First-principles data

Q: What does DFT-LDA give for nickel trialuminide [Pmmm] (-2.4% biaxial strain parallel to (010))?
A: The D(E) averaged from about 0.2 eV below to about 0.2 eV above EF is 0.414 states/eV per atom and the ⟨vF⟩ is 7.265 10⁵ m/s.

Task: estimate the r2SCAN meta-GGA result for Pd8Al [I4/mmm].
Answer: D(E) averaged from about 0.2 eV below to about 0.2 eV above EF 1.037 states/eV per atom

Q: What does r2SCAN+SOC give for YPo [P63/mmc]?
A: The D(E) averaged from about 0.2 eV below to about 0.2 eV above EF is 0.655 states/eV per atom.

Q: What does rVV10 give for Mn3Sn [P63/mmc] (external pressure of 6 GPa)?
A: The D(E) averaged from about 0.2 eV below to about 0.2 eV above EF is 0.947 states/eV per atom, the spin polarization near the Fermi level is 15.57 %, the largest local magnetic moment (spin contribution) is 1.651 μB, the MAE per atom (> 0 for easy axis) is -0.078 meV/atom, the magneto-crystalline anisotropy energy (MAE) per volume (positive values favour an easy axis) is -0.923 MJ/m³ and the orbital moment m_orb of the most strongly magnetic element is 0.022 μB.
In experiments on Mn3Sn (P63/mmc) at ambient pressure, the ordered moment is 3 μB (for Mn, by neutron diffraction).

Q: What does r2SCAN meta-GGA give for AcAuTeO6 [P312] (remark: doubtful: a missing or small moment may come from starting with too little spin, or none)?
A: The D(E) averaged from about 0.2 eV below to about 0.2 eV above EF is 0.865 states/eV per atom.

Q: What does r2SCAN meta-GGA give for Nb5Cr4 [I4/mmm] (in the unit cell of V5Cr4)?
A: The D(E) averaged from about 0.2 eV below to about 0.2 eV above EF is 0.555 states/eV per atom.

Q: What does HSE06 hybrid DFT give for Mg2Be2ZnTe5 [R3m]?
A: The D(E) averaged from about 0.2 eV below to about 0.2 eV above EF is 0.143 states/eV per atom.

Task: estimate the mBEEF result for Mn2Ag3Al [P4mm].
Answer: D(E) averaged from about 0.2 eV below to about 0.2 eV above EF 0.404 states/eV per atom, spin polarization near the Fermi level -21.25 % and largest local magnetic moment (spin contribution) 4.116 μB

Q: What does r2SCAN meta-GGA give for Y4Pt3Ga [Pmm2] (-2% biaxial strain parallel to (001))?
A: The D(E) averaged from about 0.2 eV below to about 0.2 eV above EF is 0.714 states/eV per atom, the total energy per atom referenced to zero strain is 7.102 meV/atom and the mean in-plane normal stress in the tension-positive convention is -2.492 GPa.

Q: What does HSEsol give for ErTiSi [P4/nmm] (+2.4% biaxial strain parallel to (110)) (remark: doubtful)?
A: The D(E) averaged from about 0.2 eV below to about 0.2 eV above EF is 0.453 states/eV per atom.

Task: estimate the WC result for Rh8Cu [I4/mmm].
Answer: D(E) averaged from about 0.2 eV below to about 0.2 eV above EF 1.661 states/eV per atom

Task: estimate the DFT-LDA result for BaSn [Cmcm] (remark: doubtful).
Answer: D(E) averaged from about 0.2 eV below to about 0.2 eV above EF 0.459 states/eV per atom

Task: estimate the DFT-LDA result for BaRhIrSn2 [P4/nmm] (remark: doubtful: the k-mesh, or the interpolation on it, may be too coarse).
Answer: D(E) averaged from about 0.2 eV below to about 0.2 eV above EF 0.679 states/eV per atom

Task: estimate the DFT (PBEsol) result for TiAgGa [P63/mmc] (under biaxial strain of +1.5% in the (0001) plane, other dimensions fixed).
Answer: D(E) averaged from about 0.2 eV below to about 0.2 eV above EF 0.897 states/eV per atom and mean in-plane normal stress in the tension-positive convention 4.652 GPa

Task: estimate the PBEsol+D3 result for Cu7Ag [P-6m2] (+1.5% biaxial strain in the (10-10) plane, other dimensions held).
Answer: D(E) averaged from about 0.2 eV below to about 0.2 eV above EF 0.331 states/eV per atom

Task: estimate the revTPSS result for CoCuO4 [Cmmm] (in the unit cell of IrCuO4).
Answer: D(E) averaged from about 0.2 eV below to about 0.2 eV above EF 0.647 states/eV per atom, spin polarization near the Fermi level -36.61 % and largest local magnetic moment (spin contribution) 1.006 μB